Simulation summary

crystal, symmetry, functional, remark, formation enthalpy [eV atom⁻¹], observed
Ge2LaPt2Sc, P-3m1, PBEsol, -, -1.13, -
S5SeTi3, Cm, LDA, doubtful: it includes the strain energy of another functional's geometry, -1.39, -
Zr2NbTaN4, Pmm2, r2SCAN, -, -1.54, -
Ge4Se5Sr, Immm, PET-MAD-S 1.6 (machine-learned potential), -, -0.55, -
MoNNb, P4/nmm, vdW-DF3-opt2, -, -0.94, -
Zr5TiO3, P31m, SCAN, doubtful: it includes the strain energy of another functional's geometry, -1.94, -
HfRe, Pm-3m, AM05, -, -0.27, -
Ge2Si2Sn, Cm, WC, doubtful: it includes the strain energy of another functional's geometry, 0.06, -
AlAs4B2Ga, Pm, SCAN, doubtful: it includes the strain energy of another functional's geometry, -0.05, -
PtSe6SnTi, P312, r²SCAN+rVV10+SOC, -, -0.66, -
Ba2CuPdSb2, P-6m2, PET-OMAD-S (machine-learned potential), -, -0.78, -
Fe3Ge2MnNi2, Fmmm, MACE-MPA-0 (machine-learned potential), -, -0.12, -
In2SeSn, I-42d, HSE06, -, -0.27, -
Pb2Sn2TeSSe2, Pm, PET-OMAD-S (machine-learned potential), -, -0.43, -
Ru2CuPtO8, Immm, r2SCAN, -, -0.89, -
CCu2Ni6, Fm-3m, PBEsol, -, -0.01, -
TaCuPtPd, I-4m2, r2SCAN, -, -0.40, -
Al6Ga2Ru, P-62m, r²SCAN+rVV10, doubtful: it includes the strain energy of another functional's geometry, -0.20, -
Al2IrPt, Pmmm, mBEEF, -, -1.11, -
CdCs2H4, I4/mmm, PET-MAD-S 1.6+D3(BJ) (machine-learned potential), -, -0.18, -
AuInSn2, P4mm, HSE06, doubtful: it relaxed to a cell whose proportions differ from the given one's by over 8%, 0.02, -
BCGa2Ti6, C2/m, PET-OMAD-S (machine-learned potential), -, -0.61, -
Fe4PdPt3, C222, SevenNet-l3i5 (machine-learned potential), -, -0.16, -
Mg3HgSe2Te2, P3m1, AM05, -, -0.79, -
Hf2N2Se, P-3m1, HSE06, doubtful: it includes the strain energy of another functional's geometry, -1.86, -
C6NbRuW4, P-6m2, PET-OMat-S (machine-learned potential), -, -0.05, -
Fe2B (diiron boride), C2/m, WC, doubtful: it includes the strain energy of another functional's geometry, -0.32, "Fe2B (I4/mcm): formation enthalpy -66.89 kJ/mol (powder, 298 K)"
Au5V3, Amm2, HSE06, doubtful, -0.16, -
PdPtRu2, P4/mmm, HSE06, -, 0.23, -
PdGa2, Fm-3m, PBEsol, -, -0.45, -
Al4AsN2Sb, Pmm2, HSE06, -, -0.48, -
CoIr3Ta2, R-3m, LDA, doubtful: it includes the strain energy of another functional's geometry, -0.30, -